First-principles data

Within r²SCANh, TaLu$_{12}$Sb$_{3}$O$_{28}$ (C2/m, No. 12) is found to have a calculated band gap of 4.78 eV.

Within HSE06, Zn$_{3}$La$_{4}$O$_{9}$ (C2/c, No. 15) is found to have a calculated band gap of 4.46 eV.

Within r²SCAN+rVV10, Rh$_{4}$Sc$_{5}$La (P4/mmm, No. 123) is found to have a calculated band gap of 0.00 eV.

Within HSE06, thallium cadmium triiodide (Pnma, No. 62) is found to have a calculated band gap of 2.83 eV.

Within HSE06+D3, In$_{2}$BaTe$_{4}$ (Cccm, No. 66) is found to have a calculated band gap of 1.56 eV.

AlGa$_{2}$Te$_{3}$ (C2/m, No. 12) was studied in r²SCAN+rVV10, where its calculated band gap equals 1.54 eV.

Ir$_{2}$Sr$_{3}$O$_{7}$ (P2/c, No. 13) was studied in HSE06, where its calculated band gap equals 1.34 eV. In the lab, Ir2Sr3O7 (tetragonal Ruddlesden-Popper n=2, Ccce) shows a band gap of 0.13 eV (quoted earlier experiment).

Within HSE06, AlZnON (Pca2$_{1}$, No. 29) is found to have a calculated band gap of 3.64 eV.

Within DD-RSH-CAM with spin-orbit coupling, AlCdSbS (R3m, No. 160) is found to have a calculated band gap of 1.04 eV.

Within HSE06, AlNaK$_{2}$P$_{2}$ (Ibam, No. 72) is found to have a calculated band gap of 2.47 eV.

Within r²SCAN+U, Mn$_{8}$CuY$_{7}$Te$_{8}$O$_{48}$ (P1, No. 1) is found to have a calculated band gap of 0.57 eV.

ordered Ba0.5Ca0.5HfO3 (I4mm, #107) was studied in HSE06, where its calculated band gap equals 5.30 eV.

Within r²SCAN, Pd16N (Im-3m) is found to have a calculated band gap of 0.00 eV.

Within HSE06, HfRbF$_{5}$ (Cmce, No. 64) is found to have a calculated band gap of 9.13 eV.

Na3SmCl6 (R3) was studied in HSE06 (remark: 4f levels left out), where its calculated band gap equals 6.59 eV.

Ca3PbSe4 (Pmmm) was studied in HSE06, where its calculated band gap equals 2.44 eV.

wurtzite-derived zinc antimony nitride was studied in r²SCAN, where its calculated band gap equals 0.65 eV. Experimentally, Zn2SbN3 (alloy, P63mc) has a band gap of 1.55 eV (film, 4.25 K, near-band-edge photoluminescence).

In$_{4}$CuLi (I422, No. 97) was studied in r²SCAN, where its calculated band gap equals 0.00 eV.

HfLi$_{2}$TeO$_{6}$ (R3, No. 146) was studied in HSE06, where its calculated band gap equals 5.22 eV. In experiments on it, the band gap is 3.98 eV (powder).

BeLiP (P4/nmm, No. 129) was studied in HSE06, where its calculated band gap equals 1.75 eV.

Within HSE06, 2H-WS2 (P63/mmc) is found to have a calculated band gap of 1.57 eV. In the lab, it shows a band gap of 1.35 eV (indirect).

Within DD-r²SCANH with spin-orbit coupling, InZn$_{2}$AgS$_{4}$ (I$\bar{4}$, No. 82) is found to have a calculated band gap of 2.52 eV. Experimentally, Ag0.5In0.5ZnS2 (alloy) has an optical gap of 1.95 eV (solid solution of ZnS and AgInS2).

Within r²SCAN+rVV10, G-phase Co$_{16}$Hf$_{6}$Ge$_{7}$ is found to have a calculated band gap of 0.00 eV.

Within r²SCANh, Be$_{15}$HgTe$_{8}$S$_{8}$ (C2, No. 5) is found to have a calculated band gap of 2.97 eV.